DFT results

Compound  Symmetry  Case  measured  Functional  Remark  Result
(010) RuSr2KO5 surface  Immm  9.1 Å thick film  -  DFT (r2SCAN)  not the ground state  density of states within about 0.2 eV of the Fermi level 0.199 states/eV per atom; spin polarisation near the Fermi level 34.29 %; largest spin moment on one atom 1.548 μB
Nb3WC4  Fmm2  -  -  DFT (PBEsol)  -  formation energy -0.21 eV/atom
In5N3P2  R3m  -  -  r2SCAN+D3(BJ)-ATM  -  density of states within about 0.2 eV of the Fermi level 0.070 states/eV per atom
YSc2Al  P4mm  Sn substituting for Al, 1 in 8  -  DFT (r2SCAN)  -  substitution energy -0.48 eV
rock-salt lead monotelluride  -  rhenium at the lead position (Re(Pb)), doped with 6.25% rhenium  undoped PbTe (cubic, Fm-3m): band gap 0.31 eV (298 K)  optB86b-vdW  doubtful: the moment doesn't fit the electron count, so bands are partly filled on this k-mesh  calculated widest gap near the Fermi level 0.501 eV; calculated gap between filled and empty levels 0.000 eV
(10-10) ZnCaO2 surface  P3_121  6.3 Å thick film  -  PBEsol+D3(BJ)  -  calculated band gap 2.48 eV
SnZrS4  -  bismuth at the tin position (Bi(Sn)) in a sheet, sublattice concentration 1/6  -  DFT (r2SCAN)  -  substitution energy 1.11 eV
In3Pt2  P-3m1  bismuth at the indium position (Bi(In)) (6-fold site), sublattice concentration 1/18  -  DFT (PBEsol)  -  density of states within about 0.4 eV of the Fermi level 0.285 states/eV per atom
(001) lead disulfide surface  Pnnm  10.9 Å thick film  -  GW (G0W0@r2SCAN)  -  calculated band gap 1.12 eV
Ga4BaO7  C2/c  -  -  DFT (LDA)  -  calculated widest gap near the Fermi level 2.385 eV; calculated gap between filled and empty levels 2.385 eV
ordered Sn0.125Ge0.75Si0.125  I-4  arsenic at the germanium position (As(Ge)) (site 2 of 3), sublattice concentration 1/24  -  DFT (r2SCAN)  -  calculated gap between filled and empty levels 0.000 eV
(100) AlAu3Pd4 surface  I4/mmm  8.2 Å thick film  -  DFT (r2SCAN)  -  mean distance to the nearest neighbour 2.648 Å; distance between the film's outermost nuclei 6.464 Å; shortest distance between two atoms 2.556 Å
InNbO4  P2/c  -  volume 11.96 Å³/atom (diffraction)  TM  -  volume 12.2 Å³/atom
ordered Ta0.5Nb0.5WCo6  Pmm2  neutral tungsten vacancy (V(W)) (site 2 of 2), relative to the pure elements, supercell of 32 atoms  -  PET-OMat-S (machine-learned potential)  -  formation energy 3.62 eV
Al5NiLa3  P31m  silicon at the aluminum position (Si(Al)) (9-fold site), sublattice concentration 1/15  -  hybrid DFT (HSE06)  doubtful: it includes the strain energy of another functional's geometry  substitution energy -0.67 eV
SnMn2S6  C2/m  two-dimensional crystal, number of layers: 2  -  HISS  -  largest spin moment on one atom 3.615 μB